Calculated properties

When CsSnI2Br (phase not stated) is measured, the optical gap is 1.37 eV (Tauc plot). With HSE06@PBE, we obtain for CsSnI2Br perovskite in P4/mmm a theoretical band gap of 0.61 eV.

Calculations on rhombohedral Ca₂LaAg₂Al₇ in R3̄m with GGA-PBEsol yield a theoretical band gap of 0.00 eV.

With r²SCAN, we obtain for rhombohedral La₃SeO₃ in R3̄ a theoretical band gap of 0.29 eV.

In experiments on ZnTiO3 (R-3), the band gap is 3.1 eV. Calculations on ilmenite-type ZnTiO3 in R-3 (R-3 order with 25% unlike pairs) with MS-PBEl yield a theoretical band gap of 3.49 eV.

With evGW@r2SCAN, we obtain for monoclinic AgNCO in P2₁/m a theoretical band gap of 5.89 eV.

With HISS, we obtain for tetragonal NpNi₂Si₂ in I4/mmm a theoretical band gap of 0.00 eV.

Calculations on tetragonal CsCuBr₂ in P4/nmm with r²SCAN yield a theoretical band gap of 1.63 eV.

With rVV10, we obtain for C14H4Br6N4 in P-1 a theoretical band gap of 1.67 eV.

With SOGGA11, we obtain for rhombohedral BaRuNi₃O₈ in R3̄m a theoretical band gap of 0.00 eV.

With DD-PBE0, we obtain for monoclinic C₆Cl₂N₂S₄ in P2₁/c (under biaxial strain of +2.4% in the (001) plane) a theoretical band gap of 2.14 eV.

With HSE, we obtain for La2FeCoO6 in R-3 (-2.25% uniaxial strain along [0001], other dimensions held) a theoretical band gap of 2.95 eV.

Calculations on tetragonal Y₂Ni₄AlSi₃ in P4̄m2 ((001) biaxial strain, ε∥ = +1.6%, ε⊥ = 0) with r²SCAN yield a theoretical band gap of 0.00 eV.

Calculations on RaMoF6 in R-3m (+1% biaxial strain in the (11-20) plane) with r2SCANh yield a theoretical band gap of 1.66 eV.

Calculations on MgAu2F12 in P-4m2 (at 2 GPa) with rev-vdW-DF2 yield a theoretical band gap of 1.21 eV.

With HSE, we obtain for alpha-YPS in P1̄ a theoretical band gap of 6.54 eV.

When unstrained Sr2NiWO6 (I4/m) is measured, the band gap is 3.17 eV (powder, diffuse reflectance). With vdW-DF-cx, we obtain for tetragonal strontium nickel tungstate (+1% uniaxial deformation along [001]) a theoretical band gap of 0.76 eV.

Calculations on trigonal RbMgCrCl₆ in P312 (opposite spins on successive (101̄1) layers) with HSE yield a theoretical band gap of 4.28 eV.

Calculations on BaNiO3 in P63mc (+2.25% biaxial strain in the (0001) plane, other dimensions held) with HSE yield a theoretical band gap of 3.15 eV.

Calculations on tetragonal UAg₂Si₂ in I4/mmm with GGA-PBEsol yield a theoretical band gap of 0.00 eV.

Calculations on Au2CdGeTe4 in I-42m with r²SCAN yield a theoretical band gap of 0.00 eV.

Calculations on BaCuPS4 in I-4 with HSE yield a theoretical band gap of 3.45 eV.

Calculations on tetragonal NaAlSe₂ in I4/mcm with optPBE-vdW yield a theoretical band gap of 2.21 eV.

With r2SCAN+rVV10, we obtain for ZrW2SeS5 in Cm (on the lattice of ZrHf2SeS5) a theoretical band gap of 0.00 eV.

In the lab, In0.8Ga0.2N (alloy, P63mc) shows a band gap of 0.98 eV (film, 10 K, photoluminescence). Calculations on tetragonal ordered In₀.₈Ga₀.₂N in I4̄ (under biaxial strain of +1.2% in the (001) plane) with GGA-PBEsol yield a theoretical band gap of 0.00 eV.